DFT results

Al3 As3 Bi2 Ga3 Sb1 (Cm, monoclinic) by MACE-MPA-0 (machine-learned potential) -> atomic volume 27.3 Å³ per atom
AgInSe2 (P3m1) by revPBE -> electronic DOS in a window of about ±0.2 eV centered on the Fermi energy 0.176 states/eV per atom
Nb1 O8 Sb1 Sc2 (Cm, monoclinic) by MACE-MPA-0 (machine-learned potential) -> min. optical phonon freq. at Γ (imag. as negative) 59.78 1/cm
L12 trinickel silicide, at 2.5 GPa by revPBE (remark: doubtful) -> electronic DOS in a window of about ±0.2 eV centered on the Fermi energy 0.485 states/eV per atom
wurtzite aluminium phosphide (P63mc, hexagonal) by PBE -> static dielectric constant ε0 10.5 [observed: AlP (F-43m): static permittivity 9.8 (300 K)]
hafnium dioxide (HfO2) (P42/nmc, tetragonal), -0.8% biaxial strain parallel to (001) by PBE0@PBE -> calculated VBM–CBM gap 7.19 eV [observed: unstrained HfO2 (phase not stated): band gap 5.9 eV]
molybdic oxide (MoO3) (Pm-3m, cubic) by PET-OMat-S (machine-learned potential) (remark: without LO-TO splitting) -> highest-frequency Γ mode without LO–TO splitting 522 1/cm [observed: MoO3 (Pnma): highest zone-centre phonon 996 cm⁻¹ (298 K, b_u Mo-O stretch, infrared)]
vacancy-ordered double perovskite Cs2PbCl6 (Fm-3m) by PW91 -> atomic volume 34.9 Å³ per atom [observed: volume 31.39 Å³/atom (diffraction)]
cadmium antimonide (CdSb) (P4/mmm, tetragonal) by WC (remark: doubtful) -> mean Fermi velocity ⟨vF⟩ 10.06 10⁵ m/s
N3 Ti1 V1 Zr1 (P3m1, trigonal) by PET-OMat-S (machine-learned potential) -> Hill-averaged shear modulus GH 126.6 GPa, VRH Young's modulus 323.9 GPa, elastic constant C11 382.9 GPa, elastic constant C12 137.6 GPa, elastic constant C13 195.1 GPa, elastic constant C33 389.6 GPa
TiCuW2 (R3m) by EAM (force field) -> compression modulus 122 GPa
Hg2 S3 Se1 Zn2 (P3m1, trigonal) by PBEsol (remark: doubtful: the gap is so narrow that the bands may be inverted) -> electron effective mass m* 0.04 m0
rock-salt tin(II) selenide (Fm-3m, cubic), +0.75% uniaxial strain parallel to [001] by PBEsol -> atomic volume 26.3 Å³ per atom [observed: unstrained SnSe (Fm-3m): volume 27.27 Å³/atom (diffraction)]
O6 Re1 W1 (P4/mmm, tetragonal), -1.2% biaxial strain parallel to (001) by PBE -> cell length a 3.754 Å, unit cell dimension c 7.616 Å, density ρ 7.211 g cm⁻³, mean nearest-neighbour distance 1.877 Å, longest center-to-vertex distance in the O coordination polyhedron 1.932 Å, lattice strain perpendicular to the (001) planes 0.185 %
silver(I) selenide (Ag2Se) (Fm-3m, cubic), +1.2% biaxial strain parallel to (001) by PBE+D3(BJ) -> atomic volume 21.1 Å³ per atom [observed: unstrained Ag2Se (P212121): volume 19.86 Å³/atom (290 K, diffraction)]
Ag2 Mn1 O6 Si2 (Fdd2, orthorhombic) by PBE+U -> net spin moment 0.46 μB per atom